First-principles data

- Sr2CdH6 [Fm-3m, No. 225]: r²SCAN+D3(BJ) harmonic mean of the directional hole effective masses 0.305 mₑ
- Zr3FeZn2 [P4/mmm, No. 123]: PET-OMat-S (machine-learned potential) lowest Γ-point phonon frequency excluding acoustic modes (imaginary reported as negative) 64.89 cm⁻¹
- B3GaN4 [P3m1, No. 156]: SevenNet-0 (machine-learned potential) C44 121.6 GPa, Voigt-Reuss-Hill Poisson ratio ν_VRH 0.291, Vickers hardness (empirical model) 22.83 GPa, polycrystalline longitudinal sound velocity 10.61 km s⁻¹, aggregate shear-wave velocity VS 5.760 km s⁻¹, Debye temperature from elastic constants 990.6 K
- ordered Sr0.5Ca0.5SnO3 [Imm2, No. 44]: HSE06 calculated Eg (direct) 3.802 eV
- NaLiAu2F8 [C2/m]: HSE06 calculated bandgap energy 4.25 eV
- LaCo2SiGe [I4mm, No. 107]: HSE06 lowest Γ-point phonon frequency excluding acoustic modes (imaginary reported as negative) 148.8 cm⁻¹
- NiB [Cmcm], +4.5% shear strain between [100] and [010]: HSE06 (remark: without LO-TO splitting) top zone-centre optical mode 797 cm⁻¹
- ordered Hg0.5Zn0.5S [Pna21, No. 33], +2% biaxial strain parallel to (001): LDA calculated Eg (direct) 0.470 eV
- Ba2AlNbO6 (barium aluminum niobate) [Fm-3m, No. 225]: PBEsol polycrystalline shear modulus in the Voigt-Reuss-Hill approximation 103.8 GPa, VRH Young's modulus 259.5 GPa, C11 274.1 GPa, C12 122.7 GPa, C44 128.2 GPa
- InAlZn2 [P4/mmm]: HSE06 calculated bandgap energy 0.00 eV
- Ni3Sn [I4/mmm, No. 139]: optB88-vdW atomic volume 13.2 Å³/atom; vs experiment: Ni3Sn (Fm-3m): volume = 13.37 Å³/atom (diffraction)
- PbO [Imm2]: PBEsol calculated bandgap energy 1.03 eV; vs experiment: PbO (litharge (α, tetragonal), P4/nmm): band gap = 1.9 eV
- Cd5ZnTe6 [P3m1, No. 156]: GW (G₀W₀@r²SCAN) calculated Eg (direct) 1.662 eV
- Co9Al2Ga [Immm, No. 71]: HSEsol (remark: doubtful: the cell isn't fully relaxed) magnetic moment per atom 1.33 Bohr magnetons per atom
- ordered In0.2Ga0.6Al0.2N [R3m, No. 160], -0.8% biaxial strain parallel to (0001): LDA calculated bandgap energy 0.84 eV
- ordered Mg0.4Zn0.6Se0.8Te0.2 [Imm2, No. 44], P = 8 GPa: TPSSh calculated Eg (direct) 2.524 eV